When GeO4Sn (space group P-3m1) is calculated with rVV10, the lattice constant a is 3.105 Å and the lattice constant c is 9.053 Å. When Cd2InGa3O8 (space group R-3m) is calculated with DFT (PBEsol), the lattice constant a is 6.133 Å and the lattice constant c is 15.55 Å. We ran DFT (PBEsol) on Heusler TiFe2Sn (space group Fm-3m) and found that its lattice constant a is 5.959 Å, its density is 8.737 g/cm³, its mean distance to the nearest neighbour is 2.580 Å and its shortest distance between two atoms is 2.580 Å. In the lab, it shows a = 6.065 Å (L2_1 full Heusler, 300 K, synchrotron powder XRD). When S-site P (PS) (site 3 of 6) in Cd5S6Zn (space group P3m1) (1 in 18) is calculated with DFT (r2SCAN), the lattice constant a is 4.086 Å, the lattice constant c is 20.27 Å, the mean distance from the doped site to its 4 nearest neighbours is 2.451 Å and the change in volume per atom is 0.106 %. When CuNiSi (space group F-43m) is calculated with DFT (PBEsol), the lattice constant a is 5.370 Å. We ran DFT (PBEsol) on Se-site Sb (SbSe) (site 3 of 5) in CdSe5Zn4 (space group R3m) (20% Sb) and found that its lattice constant a is 4.037 Å, its lattice constant c is 51.83 Å, its mean distance from the doped site to its 4 nearest neighbours is 2.635 Å and its change in volume per atom is 3.780 %. We ran DFT (PBEsol) on Ge2NiPt (space group Pmc21) and found that its lattice constant a is 3.562 Å, its lattice constant b is 5.971 Å, its lattice constant c is 5.506 Å, its density is 11.31 g/cm³, its mean distance to the nearest neighbour is 2.395 Å and its shortest distance between two atoms is 2.377 Å. We ran DFT (PBEsol) on Hf2O6Zr (space group C222) and found that its lattice constant a is 6.163 Å, its lattice constant b is 10.68 Å, its lattice constant c is 6.769 Å, its density is 4.055 g/cm³, its mean distance to the nearest neighbour is 1.947 Å and its mean distance from Zr to its 4 nearest neighbours is 1.946 Å. We ran DFT (r2SCAN) on V substituting for Mo (site 2 of 3) in a sheet of TaMo3Se8 (1 in 9) and found that its lattice constant a is 3.367 Å, its lattice constant b is 11.67 Å, its height between the outermost atoms is 3.351 Å, its mean distance from the doped site to its 6 nearest neighbours is 2.484 Å and its change in area per atom is 0.007 %. When 1T-cobalt ditelluride is calculated with rev-vdW-DF2, the lattice constant a is 3.761 Å, the lattice constant c is 5.483 Å, the density is 7.768 g/cm³, the mean distance to the nearest neighbour is 2.546 Å and the mean spacing of the layers is 5.483 Å. As measured, it has a = 3.78, c = 5.4 Å (CdI2 type (C6)). As measured, CoTe2 (marcasite, Pnnm) has a density of 8 g/cm³ (from X-ray cell). We ran PBE+D3(BJ) on In-site Pb (PbIn) in Ga3InSe4 (space group P3m1) (1 in 4) and found that its lattice constant a is 3.854 Å, its lattice constant c is 16.21 Å, its mean distance from the doped site to its 4 nearest neighbours is 2.776 Å and its change in volume per atom is 1.201 %. We ran DFT (PBEsol) on GeO4Ti (space group Cmmm) and found that its lattice constant a is 6.401 Å, its lattice constant b is 6.428 Å and its lattice constant c is 2.891 Å. When LiInSe2 (space group R3m) is calculated with DFT (PBE), the lattice constant a is 4.230 Å, the lattice constant c is 20.93 Å, the density is 4.297 g/cm³, the mean distance to the nearest neighbour is 2.551 Å and the mean distance from In to its 4 nearest neighbours is 2.664 Å. Experimentally, LiInSe2 (orthorhombic, Pna21) has a density of 4.47 g/cm³. We ran DFT (r2SCAN) on N-site O (ON) (site 4 of 4) in Mo3N4Ta3 (space group P4mm) (12.5% O) and found that its lattice constant a is 3.034 Å, its lattice constant c is 12.60 Å, its mean distance from the doped site to its 6 nearest neighbours is 2.221 Å and its change in volume per atom is 0.131 %. When yttrium orthoniobate (space group P2/c) is calculated with DFT (r2SCAN), the lattice constant a is 5.108 Å, the lattice constant b is 5.432 Å and the lattice constant c is 5.312 Å. We ran DFT (PBEsol) on lithium metatantalate (space group P4mm) and found that its lattice constant a is 3.927 Å, its lattice constant c is 3.997 Å, its density is 6.356 g/cm³, its mean distance to the nearest neighbour is 1.950 Å and its mean distance from Ta to its 5 nearest neighbours is 1.953 Å. Experiment gives LiTaO3 (trigonal, R3c) a density of 7.45 g/cm³ (single crystal, 298 K). We ran DFT (PBE) on Nb3Ru4Ta (space group Cmmm) and found that its lattice constant a is 6.876 Å, its lattice constant b is 12.02 Å, its lattice constant c is 3.087 Å, its density is 11.25 g/cm³, its mean distance to the nearest neighbour is 2.687 Å and its shortest distance between two atoms is 2.657 Å. We ran DFT (PBE) on Ag6AlSn (space group Pmm2) and found that its lattice constant a is 4.732 Å, its lattice constant b is 6.030 Å and its lattice constant c is 5.134 Å. When Al-site Pb (PbAl) in Al4AsSb3 (space group I-42m) (25% Pb) is calculated with DFT (r2SCAN), the lattice constant a is 6.237 Å, the lattice constant c is 12.46 Å, the mean distance from the doped site to its 4 nearest neighbours is 2.952 Å and the change in volume per atom is 9.129 %. We ran DFT (PBE) on L10 FePt (space group P4/mmm) (under +1.6% of biaxial strain in the (001) plane) and found that its lattice constant a is 2.767 Å and its lattice constant c is 3.709 Å. In experiments on unstrained FePt (ordered FePt, P4/mmm), a = 2.719, c = 3.722 Å (small tetragonal cell). When C2GeSn3 (space group P3m1) is calculated with DFT (PBE), the lattice constant a is 3.820 Å, the lattice constant c is 9.732 Å, the density is 6.114 g/cm³, the mean distance to the nearest neighbour is 2.291 Å and the shortest distance between two atoms is 2.218 Å. When Be substituting for Al (next to 4 As) in Al3PAs2 (space group I-4m2) (1 in 15) is calculated with DFT (r2SCAN), the lattice constant a is 3.946 Å, the lattice constant c is 16.70 Å, the mean distance from the doped site to its 4 nearest neighbours is 2.284 Å and the change in volume per atom is -1.652 %. When Mg2SSe (space group P3m1) is calculated with DFT (PBE), the lattice constant a is 4.150 Å and the lattice constant c is 6.678 Å. When CrMo2N3 (space group P-6m2) is calculated with DFT (PBEsol), the lattice constant a is 2.799 Å and the lattice constant c is 8.198 Å. When Mg-site Au (AuMg) in MgO3Sn2 (space group P21/m) (1 in 4) is calculated with DFT (PBE), the lattice constant a is 6.423 Å, the lattice constant b is 4.103 Å, the lattice constant c is 8.841 Å, the mean distance from the doped site to its 4 nearest neighbours is 2.164 Å and the change in volume per atom is 1.986 %. We ran PBE+D3(BJ) on S-site Te (Te_S) (next to 3 Mo) in MoS4V (space group P-6m2) (1 in 16) and found that its lattice constant a is 3.164 Å, its lattice constant c is 11.98 Å, its mean distance from the doped site to its 3 nearest neighbours is 2.699 Å and its change in volume per atom is 2.724 %. We ran DFT (PBEsol) on Ag17CdNa9 (space group P-62m) and found that its lattice constant a is 8.423 Å and its lattice constant c is 8.439 Å. When Sc-site Hf (HfSc) (site 2 of 2) in Al3N4Sc (space group Cm) (1 in 4) is calculated with DFT (PBE), the lattice constant a is 21.21 Å, the lattice constant b is 3.229 Å, the lattice constant c is 5.635 Å, the mean distance from the doped site to its 4 nearest neighbours is 2.068 Å and the change in volume per atom is 0.642 %. When Bi substituting for W in NbWS2Se2 (space group P3m1) (1 in 4) is calculated with PBE+D3(BJ), the lattice constant a is 3.392 Å, the lattice constant c is 12.16 Å, the mean distance from the doped site to its 6 nearest neighbours is 2.724 Å and the change in volume per atom is 5.308 %. We ran DFT (PBEsol) on Ge3N8Si3 (space group Pm) and found that its lattice constant a is 7.821 Å, its lattice constant b is 2.994 Å and its lattice constant c is 7.828 Å. When Zn-site Fe (FeZn) in CdMgO4Zn2 (space group Amm2) (12.5% Fe) is calculated with DFT (PBE), the lattice constant a is 3.358 Å, the lattice constant b is 7.990 Å, the lattice constant c is 8.384 Å, the mean distance from the doped site to its 4 nearest neighbours is 1.964 Å and the change in volume per atom is 0.205 %. We ran PBE+D3(BJ) on Hf2SSe2Te (space group P3m1) and found that its lattice constant a is 3.623 Å and its lattice constant c is 12.70 Å.